Calculated properties

Measurements on bulk MgGeO3 (Pbca) find an optical gap of 5.68 eV (polycrystal, 295 K, diffuse reflectance). Calculations on the magnesium metagermanate ilmenite (10-11) surface (12.3 Å film) with HSE06 yield a computed lowest direct bandgap of 4.298 eV.
Calculations on the As1 Ga3 In1 N3 (0 1 0) surface (Cm) (3.5 Å film) with r²SCAN yield a computed lowest direct bandgap of 2.393 eV.
Calculations on the ordered Cs0.6Rb0.4I (1 0 0) surface (C2/m) (15.3 Å film) with LDA yield a computed lowest direct bandgap of 2.734 eV.
Calculations on Sn2O3 (tin sesquioxide) (R-3) with rVV10 yield a computed lowest direct bandgap of 2.652 eV.
With PBEsol+D3(BJ), we obtain for a sheet of At (astatine) (Cmce) (4 layers) a computed lowest direct bandgap of 0.732 eV.
With PBEsol+D3(BJ), we obtain for the Be1 Te2 Zn1 (11-20) surface (P3m1) (6.2 Å film) a computed lowest direct bandgap of 2.168 eV.
With PBEsol, we obtain for the Al2 Ge2 O7 (0 1 0) surface (P21/c) (4.8 Å film) a computed lowest direct bandgap of 2.980 eV.
With WC, we obtain for a (100) film of Bi1 Br1 Mg1 S2 (about 13 Å thick (on the ordered crystal's own axes)) a computed lowest direct bandgap of 1.297 eV.
With HSE06+D3, we obtain for Br6 Li2 Pd1 (P-31m) a computed lowest direct bandgap of 2.325 eV.
As measured, bulk LiI (NaCl structure, Fm-3m) has a band gap of 6.1 eV. Calculations on a (1 1 0) slab of LiI (lithium iodide) (Fm-3m) (6.3 Å film) with sX-LDA yield a computed lowest direct bandgap of 3.643 eV.
With HISS+SOC, we obtain for a sheet of ordered W0.4Mo0.6S1.2Se0.8 (Cm) (2 layers) a computed lowest direct bandgap of 1.825 eV.
With PBEsol, we obtain for a (10-10) film of Rb2AgRhCl6 (about 12 Å thick (on the ordered crystal's own axes), with Cs for the outermost Rb) a computed lowest direct bandgap of 1.460 eV.
Calculations on the Ge1 Hf1 O8 Ti2 (0 1 0) surface (Immm) (9.7 Å film) with r2SCAN+D3(BJ)-ATM yield a computed lowest direct bandgap of 1.866 eV.
With HSE12s+SOC, we obtain for As1 Ba2 Ga1 Sn1 (P21/m) a computed lowest direct bandgap of 0.550 eV.
Calculations on Cs1 F7 H1 I1 (P-1) with r2SCAN+SOC yield a computed lowest direct bandgap of 5.039 eV.
With GW (G₀W₀@r2SCAN), we obtain for S1 Te1 W1 (Imm2) a computed lowest direct bandgap of 1.539 eV.